Calculated properties

* (110)-oriented Te1 Zn1 surface, film 4.3 angstroms in thickness: PBE0@PBE ionisation energy 6.27 eV [lab value: ionisation energy 5.75 eV ((110) face)]
* (001)-oriented Hf1 O4 Sn1 surface (#14), film 8.1 angstroms in thickness: DFT-PBE ionisation energy 6.55 eV